First-principles data

* monoclinic ZrNI in P2_1/m, monoclinic: DFT (LDA) V/N 22.6 Å3/atom
* orthorhombic SmFe2SiC in Cmcm, orthorhombic: DFT-PBE V/N 13.7 Å3/atom
* triclinic NaTlSi2O4(OH)4 in P1, triclinic: r2SCAN+rVV10 V/N 9.3 Å3/atom
* alpha-NaVO(PO4): DFT-r2SCAN V/N 11.0 Å3/atom; vs measured: volume = 11.10 Å³/atom (293 K, diffraction)
* cubic Mg3ZnS4 in P-43m, cubic: DFT-r2SCAN V/N 21.9 Å3/atom
* hexagonal Tl2W6Te3S3 in P-62m, hexagonal: DFT-r2SCAN V/N 24.6 Å3/atom
* hexagonal AgCoO2 in P6_3/mmc, hexagonal: r2SCAN+U V/N 10.9 Å3/atom
* monoclinic TlIrOCl4 in C2/m, monoclinic: vdW-DF3-opt2 V/N 21.8 Å3/atom
* trigonal CsLiSO4 in P31c, trigonal: r2SCAN0 V/N 16.1 Å3/atom; vs measured: CsLiSO4 (Pnma): volume = 16.19 Å³/atom (diffraction)
* orthorhombic Na2Ni3Se4 in Immm, orthorhombic: DFT-r2SCAN V/N 19.1 Å3/atom
* orthorhombic NaLiCa2F6 in Cmc2_1, orthorhombic: DFT-r2SCAN V/N 13.3 Å3/atom
* rhombohedral Ni2O3 in R-3c, rhombohedral: DFT-r2SCAN V/N 9.2 Å3/atom
* rhombohedral As4Te3 in R-3m, rhombohedral: r2SCAN+rVV10 V/N 27.1 Å3/atom
* rhombohedral Li6Pt3Sn in R3m, rhombohedral: DFT-r2SCAN V/N 14.6 Å3/atom
* Te6ICl2 in C2/m: r2SCAN+rVV10 V/N 35.5 Å3/atom
* Ti6IrCu in Pm-3: DFT-r2SCAN V/N 15.6 Å3/atom